Calculations on the CrMnB8 (1 0 0) surface (C2/m, monoclinic) (10.8 Å thick film) with DFT (PBE) yield a calculated bandgap of 0.0 eV.

Calculations on AuAlSe2 (Pmn21, orthorhombic) with PBEsol+D3(BJ) yield a calculated bandgap of 0.3 eV.

With r2SCAN meta-GGA, we obtain for SnGe3Se2S2 (Pm, monoclinic) a calculated bandgap of 0.9 eV.

When RuP2 (Pnnm) is measured, the optical gap is 0.8 eV (300 K, direct). With HSE06 hybrid DFT, we obtain for marcasite-type RuP2 (Pnnm, orthorhombic) a calculated bandgap of 1.2 eV.

With DFT (PBE), we obtain for the Cu3Al4 (1 0 0) surface (C2/m, monoclinic) (4.4 Å thick film) a calculated bandgap of 0.0 eV.

Calculations on MgCo6Ge6 (P6/mmm, hexagonal) with RPBE yield a calculated bandgap of 0.0 eV.

In experiments on bulk As2O3 (monoclinic, P21/c), the band gap is 4.0 eV. With HSE06@PBE, we obtain for a 2D sheet of As2O3 (Fdd2, orthorhombic) (N = 2 layers) a calculated bandgap of 5.0 eV.

With DFT-LDA, we obtain for SnPb3Se2S2 (Pmm2, orthorhombic) a calculated bandgap of 0.0 eV.

With DFT (PBE), we obtain for a slab cut parallel to the (001) plane of SnBi (thickness ~10 Å, Ga replacing the outermost Sn atoms) a calculated bandgap of 0.0 eV.

Calculations on the NbAsP (1 0 0) surface (C2/m, monoclinic) (7.9 Å thick film) with r2SCAN meta-GGA yield a calculated bandgap of 0.0 eV.

As measured, SnS2 (P63mc) has a band gap of 2.22 eV (4-layer polytype, optical absorption). With PBEsol+D3(BJ), we obtain for 4H-SnS2 (P63mc) a calculated bandgap of 0.9 eV.

Calculations on HfNbCN (R3m, rhombohedral) with r²SCAN+rVV10 yield a calculated bandgap of 0.0 eV.

Calculations on the MgSi (0 1 0) surface (P-1, triclinic) (17.3 Å thick film) with RPBE yield a calculated bandgap of 0.0 eV.

In experiments on Al2Se3 (Cc), the band gap is 3.1 eV. Calculations on Al2Se3 (Cc) with PBEsol+D3 yield a calculated bandgap of 1.8 eV.

With PBE0@PBE, we obtain for the Mg6SeTe5 (10-10) surface (P-3m1, trigonal) (7.1 Å thick film) a calculated bandgap of 2.4 eV.

Calculations on the (10-10) surface of hexagonal-diamond Ge (P63/mmc) (10.4 Å film, hydrogen-capped) with HSE06 hybrid DFT yield a calculated bandgap of 1.4 eV.